SnCd2Pb2S5 in I4mm, #107, biaxially strained by +0.5% in the (110) plane
functional: PET-OMAD-S (machine-learned potential)
ΔE vs. the undeformed cell: 0.446 meV atom⁻¹
half-trace of the in-plane stress tensor (compression negative): 0.633 GPa

ordered PbS0.5Se0.5 in P3m1, #156
functional: r2SCAN
enthalpy of formation: -0.55 eV per atom

ordered In0.5Al1.5SeTe2 in Imm2, #44
functional: PBEsol
V/N: 24.7 Å3/atom

quartz-type germanium(IV) oxide, -3% [0001] uniaxial strain, lateral dimensions fixed
functional: DD-r2SCANH
theoretical energy gap: 7.44 eV
observed: unstrained GeO2 (hexagonal, quartz type, P3121): band gap = 6.6 eV

Ga2S2Te in R-3m
functional: rev-vdW-DF2
remark: without LO-TO splitting
highest-frequency Γ mode without LO–TO splitting: 307 cm⁻¹

Ni7Fe in P-6m2, #187
functional: LDA
elastic tensor component C13: 157.7 GPa
elastic tensor component C33: 440.4 GPa
elastic tensor component C44: 75.64 GPa
largest local magnetic moment (spin contribution): 2.672 μB
magnetocrystalline anisotropy energy (positive for an easy axis): -0.003 meV atom⁻¹
MAE per unit volume (positive for easy-axis anisotropy): -0.049 MJ/m³

chalcopyrite copper aluminium ditelluride, biaxially strained by -1.5% in the (001) plane
functional: B3LYP
theoretical energy gap: 2.59 eV
observed: unstrained CuAlTe2 (chalcopyrite, I-42d): band gap = 2.06 eV (300 K)

Ru6Rh in R-3m, #166
functional: r2SCAN+rVV10
V/N: 13.5 Å3/atom

ordered Zr0.5Ti0.5PdSi in R3m, #160, biaxially strained by +2.4% in the (11-20) plane
functional: PBEsol
absorption edge at α = 10 μm⁻¹: 1.436 eV
optical reflectivity at a wavelength of 589 nm: 59.49 %
RI at 589 nm: 5.064
k (589 nm): 3.637
RI at 193 nm: 1.225
k (193 nm): 2.607

Hf4BP3 in Pm-3m
functional: SevenNet-0 (machine-learned potential)
remark: without LO-TO splitting
highest-frequency Γ mode without LO–TO splitting: 311 cm⁻¹

ordered In0.5Al0.5BP2 in P3m1, #156, biaxially strained by -3% in the (0001) plane
functional: r2SCAN
strain perpendicular to the (0001) plane: 1.020 %

TiPt2Al4 in R-3m, +1.5% biaxial strain in the (11-20) plane
functional: SevenNet-l3i5 (machine-learned potential)
ΔE vs. the undeformed cell: 3.993 meV atom⁻¹
half-trace of the in-plane stress tensor (compression negative): 2.623 GPa

FeV in P4/nmm, #129
functional: RPA@PBEsol
remark: doubtful: it includes the strain energy of another functional's geometry
enthalpy of formation: -0.14 eV per atom

UAl2 in Fd-3m, +2% uniaxial strain along [001]
functional: PBEsol+SOC
theoretical energy gap: 0.00 eV
observed: unstrained UAl2 (Fd-3m): band gap = 0 eV (a metal, no gap)

Ni7W in Fm-3m, #225, +2.4% uniaxial deformation along [111]
functional: PBEsol
remark: doubtful
largest local magnetic moment (spin contribution): 0.290 μB

PbGe11 in C222, #21
functional: r2SCAN
enthalpy of formation: 0.07 eV per atom

ordered MgSe0.125Te0.875 in Fmm2, #42, biaxially strained by +1.5% in the (100) plane
functional: TASK
theoretical direct gap Eg,dir: 4.172 eV

Tl6ScCa in P4/mmm, #123
functional: N12
enthalpy of formation: -0.13 eV per atom

Co3GeSi in Cmcm, #63, biaxially strained by -1.6% in the (001) plane
functional: PBEsol
remark: doubtful
ΔE vs. the undeformed cell: 6.429 meV atom⁻¹

Ni2IrTiGe2 in P4mm, #99
functional: PBEsol
incompressibility: 199 GPa

ordered Ba0.5Ca0.5TaO3 in P4/mmm, #123, cell parameters taken from BaSrTa2O6
functional: r2SCAN
average distance from each atom to its closest neighbor: 2.186 Å
mean Ca-site bond distance (CN = 12): 2.835 Å

epsilon-iron monosilicide
functional: HISS
theoretical energy gap: 1.98 eV
observed: band gap = 0.06 eV (ε, B20)

Sn4AgCu3Zr2 in C222, #21
functional: r2SCAN
enthalpy of formation: -0.01 eV per atom

Ga7Cd in Fm-3m, #225
functional: TPSS
V/N: 18.6 Å3/atom

NiCo3Zr2Si4 in P-4m2, #115
functional: vdW-DF-cx
net magnetization: 0.02 Bohr magnetons per atom

Ni3Sn-type InNi3, biaxially strained by +4.5% in the (0001) plane
functional: PBEsol
net magnetization: 0.09 Bohr magnetons per atom

Al4NP2Sb in Pmm2, #25
functional: PET-MAD-S 1.6 (machine-learned potential)
V/N: 19.2 Å3/atom

KLaSn2O6 in I-42m
functional: r2SCAN+rVV10
remark: doubtful
hole conductivity effective mass (directional harmonic mean): 1.466 m0

Ba3ZnSe4 in R-3c
functional: MACE-MPA-0 (machine-learned potential)
lowest zone-center optical phonon frequency (negative if imaginary): 49.91 cm⁻¹

Pd3Ba2O5 in Cmmm, #65, under an applied pressure of 20 GPa
functional: LAK
electronic density of states near the Fermi level (within about 0.2 eV): 0.422 states/eV per atom

ordered Sn0.125Ge0.25Si0.625 in Pmm2, #25
functional: PBEsol
theoretical direct gap Eg,dir: 0.296 eV

C11b PdZr2
functional: vdW-DF2
V/N: 21.5 Å3/atom
observed: volume = 19.87 Å³/atom (diffraction)